At the isotropic Eliashberg theory in PBEsol level, Ba2CaSi [No. 129] shows a superconducting T_c within the isotropic approximation to Eliashberg theory of 0.0 K.
At the r2SCAN+rVV10 level, ZnIn2ZrS4 [No. 10] shows a cell volume per atom of 22 Å³ per atom.
According to r2SCAN, lithium thulium oxide [No. 141] has a cell volume per atom of 12 Å³ per atom.
At the r2SCAN level, NiGa2Se2 [No. 160] shows a formation enthalpy of -0.4 eV/atom.
According to HSE06, CrVO4-type aluminum orthophosphate has a cell volume per atom of 10 Å³ per atom. In experiments on AlPO4 (P3121), the volume is 12.86 Å³/atom (diffraction).
At the r2SCAN+rVV10 level, NaBe2As2 [No. 62] shows a transparency bandwidth above the lowest plasmon energy of 0.00 eV, a hyperbolic window width ΔE of 0.00 eV, a chroma of 30, a L* of 62, a CIELAB red–green component of 4 and a b* of 29.
According to HSE06, CuCr2O4 [I41/amd] has a cell volume per atom of 10 Å³ per atom. In experiments on it, the volume is 10.10 Å³/atom (293 K, diffraction).
At the PBEsol with the coupling to phonons level, La2Cu [No. 12] shows a Sommerfeld coefficient of 16.82 mJ/(mol K²).
At the r2SCAN level, TaReO6 [No. 146] shows a cell volume per atom of 14 Å³ per atom.
According to r2SCAN, ThAuSn [No. 156] has a r2SCAN square-wire resistivity ρ (w = 8 nm, T = 300 K) of 74.0 μΩ-cm.
At the r2SCAN level, Zn2Pt3O8 [No. 166] shows a ρ_calc of 9.23 g cm⁻³, an energy relative to competing phases of 45 meV/atom and a cohesive energy of the solid of 4.19 eV/atom.
At the r2SCAN with independent particles and HSE06's gap, where absorption reaches 1 per μm level, stannous sulfide [No. 11] (gap: HSE06, wavelength: 589, thickness: 500) (remark: by direct transitions alone, 0.58 eV above the indirect gap) shows an E(α = 1 μm⁻¹) of 1.21 eV.
According to r2SCAN+rVV10, Pd2TeCl2 [No. 72] has a cell volume per atom of 25 Å³ per atom.
According to r2SCAN, averaged at 300 K, Ra2SnO4 [I4/mmm] has an avg. m_h* of 1.67 mₑ.
At the r2SCAN level, Ni7CuP16 [No. 2] shows a formation enthalpy of -0.4 eV/atom.
According to r2SCAN, antiperovskite Ti3AlC has an imaginary part of the interband dielectric function averaged over 800–2500 nm of 18.7, a ⟨σ_abs⟩/V over the 700–1350 nm band for a small sphere in H₂O of 4.9 μm² per μm³ and a ⟨σ_abs⟩/V over the 400–700 nm band for a small sphere in H₂O of 10.4 μm² per μm³.
At the PBEsol, for the best-conducting or the mean polarisation level, MoSi [No. 129] (wavelength: 633, thickness: 10) (remark: above a zero of ε1 at 0.82 eV that is too damped to count) shows an energy of the lowest-lying plasmon mode for the most conducting or the mean polarization of 22.34 eV.
At the r2SCAN level, MgAg2In [Fm-3m] shows a ρ_calc of 7.87 g cm⁻³, an energy relative to competing phases of -9 meV/atom, a cohesive energy of the solid of 2.62 eV/atom and a density of states at the Fermi energy of 0.20 per eV per atom.
According to linear response in r2SCAN, LaGa2 [No. 191] has an electron-phonon mass enhancement parameter λ at the r2SCAN level of 0.71.
According to PBEsol, SrRh3B2 [No. 191] has a cell volume per atom of 13 Å³ per atom.
According to r2SCAN, Pd2InSb [P-6m2] has a formation enthalpy of -0.5 eV/atom.
At the r2SCAN+rVV10 level, CsCl2F [No. 123] shows a magnetic moment per atom of 0.0 μB per atom.
According to r2SCAN, KBaTiTaO6 [R3m] has a highest piezoelectric coupling k² for thickness-longitudinal vibration of 51.8 %, a largest e_33 over all crystal orientations of 9.96 C m⁻², a highest e31,f of a substrate-clamped film of 20.55 C m⁻², a maximum piezoelectric voltage constant g_33 of 82.9 mV m/N, a highest thin-film figure of merit for energy harvesting (e31,f²/ε) of 140.7 GPa and a d_h of 30.4 pC/N.
According to r2SCAN, LuCuS2 [No. 62] has an average LTC at 300 K excluding isotope scattering, from r2SCAN Boltzmann transport calculations of 2.04 W m-1 K-1 and a four-phonon (4ph) share of scattering among the phonons responsible for heat transport at 300 K from the Peierls–Boltzmann equation in r2SCAN of 18 %.
According to AMSET (r2SCAN's bands fitted to HSE06's, with spin-orbit coupling), lithium hexachloroniobate [No. 148] (temperature: 900, bands: hse06, carriers: holes, doping: 19) has a POP share of the total hole scattering rate at 900 K (pure crystal) of 96 %, a Fröhlich scattering rate for holes in the pristine material at 900 K of 1341.6 per ps and a Seebeck coefficient calculated with AMSET at 900 K and a hole concentration of 10¹⁹ cm⁻³ of 619 μV K⁻¹.
According to r2SCAN, from the Fermi surface, Zr13Rh7 [No. 156] has a directionally averaged Drude plasma energy of 1.39 eV.
According to phonons alone in r2SCAN, at 300 K, ThSi2 [P6/mmm] has an electronic mean free path ℓ at T = 300 K calculated with r²SCAN of 9.4 nm.
According to r2SCAN, Dy3BiGe3S12 [No. 9] (remark: 4f levels left out) has a theoretical band-gap energy of 1.9 eV.
At the anisotropic Eliashberg theory in r2SCAN level, BaIr2BP [No. 129] shows a T_c (anisotropic Eliashberg, r2SCAN) of 3.8 K.
At the r2SCAN+rVV10 level, Hg2GeSe4 [No. 31] shows a cell volume per atom of 27 Å³ per atom. Experiment gives Hg2GeSe4 (I-4) a volume of 25.87 Å³/atom (150 K, diffraction).
At the r2SCAN+rVV10 level, Nb2Pd5Te5 [No. 5] shows a ρ_calc of 7.73 g cm⁻³ and a cohesive energy of the solid of 4.38 eV/atom.
At the r2SCAN level, K2CdSnS4 [No. 82] shows a formation enthalpy of -1.0 eV/atom.